Simulation summary

The (11-20) surface of GaAl2As3 (space group P3m1) (4.0 Å film) was studied in PBEsol, where its electron affinity equals 3.79 eV.

A sheet of SnPt2S3Se3 (space group Cm) (2 layers) was studied in PBE+D3(BJ), where its computed band gap equals 0.75 eV.

CdZnS2 (space group P63mc) was studied in PET-OMat-S (machine-learned potential), where its volume equals 23.1 Å³/atom.

A neutral Zr vacancy in ZrCl3 (space group P63/mcm) (24-atom cell) was studied in r2SCAN+D3(BJ), where its density of states within about 0.4 eV of the Fermi level equals 0.008 states/eV per atom.

An ultrathin sheet of monoclinic As2Te3 (space group C2/m) (3 layers) was studied in LDA, where its electron affinity equals 4.44 eV.

face-centered cubic Al(111) (14.0 Å film) was studied in r2SCAN, where its density of states within about 0.2 eV of the Fermi level equals 0.424 states/eV per atom.

hexagonal VSi2 was studied in r2SCAN, where its lattice constant a equals 4.534 Å and its lattice constant c equals 6.322 Å. Experiment gives it a = 4.57, c = 6.37 Å (experimental value quoted from Chu et al. 1996).

Within r2SCAN, rhombohedral Al4PAs2Sb (space group R3m) is found to have a hole mass (harmonic mean over directions) of 0.288 m_e.

Within PBE+D3(BJ), w-InN(10-10) (12.3 Å film) (remark: doubtful: it includes the strain energy of another functional's geometry) is found to have a surface energy of 1.53 J/m2.

Within PBE, the (110) surface of MgSnP2 (space group I-42d) (4.2 Å film) is found to have an electron affinity of 4.13 eV.

Within PBE, rhombohedral LuScPt2Bi2 (space group R3m) is found to have a volume of 24.1 Å³/atom.

Within MS2, the (110) surface of HgTe (space group F-43m) (13.8 Å film) (remark: doubtful: it includes the strain energy of another functional's geometry) is found to have a surface energy of 0.17 J/m2.

cubic Co3Cu (space group Pm-3m) was studied in PW91, where its density of states within about 0.2 eV of the Fermi level equals 1.094 states/eV per atom, its mean Fermi velocity equals 3.002 10⁵ m/s, its spin polarisation near the Fermi level equals -72.41 % and its largest spin moment on one atom equals 1.742 μB.

Within HSE06, a substitutional Fe impurity at the Ni site in orthorhombic SrNiO2 (space group Cmcm) (12.5% Fe) is found to have a net spin moment of the cell of 4 μB and a largest spin moment on one atom of 3.192 μB.

Within r2SCAN, the (11-20) surface of Pb4SnTe5 (space group R-3m) (9.1 Å film) is found to have an ionization energy of 4.80 eV.

tetragonal LiRh2Si2 (space group P4/mbm) was studied in r2SCAN+SOC, where its density of states within about 0.4 eV of the Fermi level equals 0.235 states/eV per atom.

Within PBE, monoclinic YSc2Al3N6 (space group P2/m) is found to have a formation energy of -1.28 eV/atom.

Within PBEsol, rhombohedral In3GaAlAs5 (space group R3m) is found to have a lattice constant a of 4.189 Å, a lattice constant c of 51.37 Å, a density of 5.207 g/cm³, a mean distance to the nearest neighbour of 2.525 Å and a shortest distance between two atoms of 2.449 Å.

Within PBEsol, SrCdSbF (space group P4/nmm) (remark: without LO-TO splitting) is found to have a highest zone-center phonon frequency of 234 cm-1.

cubic Si3Ge5 (space group P-43m) was studied in PBE, where its volume equals 22.5 Å³/atom.

Within HSE06@PBE, an ultrathin sheet of monoclinic HfSSe (space group C2/m) (5 layers) is found to have a computed band gap of 1.41 eV.

Within PBE, a substitutional C impurity at the N site (site 1 of 2) in beta-Si3N4 (1 in 16) is found to have a net spin moment of the cell of 1 μB and a largest spin moment on one atom of 0.352 μB.

Within RPBE, scheelite-type ZrSiO4(001) (8.0 Å film) is found to have an ionization energy of 7.25 eV.

orthorhombic In2AlP2Sb (space group Imm2) was studied in PET-OMat-S (machine-learned potential), where its volume equals 27.5 Å³/atom.